Computed values

## CuNi<sub>2</sub> (P-3m1)
DFT (r2SCAN) results
net spin moment: 0.43 Bohr magnetons per atom

## beta-cristobalite-type GeO<sub>2</sub> (I-42d)
PBEsol+D3 results
V/N: 15.0 Å^3/atom
expt.: GeO2 (P42/mnm): volume 9.26 Å³/atom (diffraction)

## MgSr<sub>4</sub>Te<sub>5</sub> (I4/mmm)
PET-OMat-S (machine-learned potential) results
enthalpy of formation: -1.51 eV per atom

## ordered Cd<sub>0.5</sub>Zn<sub>0.5</sub>S (P-4m2), at 0.5 GPa
PBE0 results
computed band gap: 3.15 eV

## γ-InSe (R3m), at 2 GPa
r2SCAN+D3(BJ) results
V/N: 27.8 Å^3/atom

## Sc2Zn2Sn (Cmmm)
HSE03 results
computed band gap: 0.00 eV

## Ta4FeCo (I422)
hybrid DFT (HSE06) results
DOS within ~0.2 eV of E<sub>F</sub>: 0.655 states/eV per atom

## Y3Lu3Ru4In2 (I4/mmm)
DFT (PBEsol) results
enthalpy of formation: -0.43 eV per atom

## Cd<sub>2</sub>Zn (Fm-3m), on the lattice of ZnSn2
DFT (PBEsol) results
computed band gap: 0.00 eV

## K6O2S (P-31m)
hybrid DFT (HSE06) results
lattice parameter a: 6.943 Å
c: 6.651 Å
theoretical density: 1.786 g/cc
average nearest-neighbour interatomic distance: 2.673 Å
smallest first-neighbour distance of potassium: 2.605 Å
longest K bond length in the first coordination shell: 2.605 Å

## MgZnSe2 (R-3m)
DFT (r2SCAN) results
electron effective mass: 0.24 m0

## Hg<sub>7</sub>BeSSe<sub>7</sub> (P3m1)
DFT (PBEsol) results
V/N: 26.9 Å^3/atom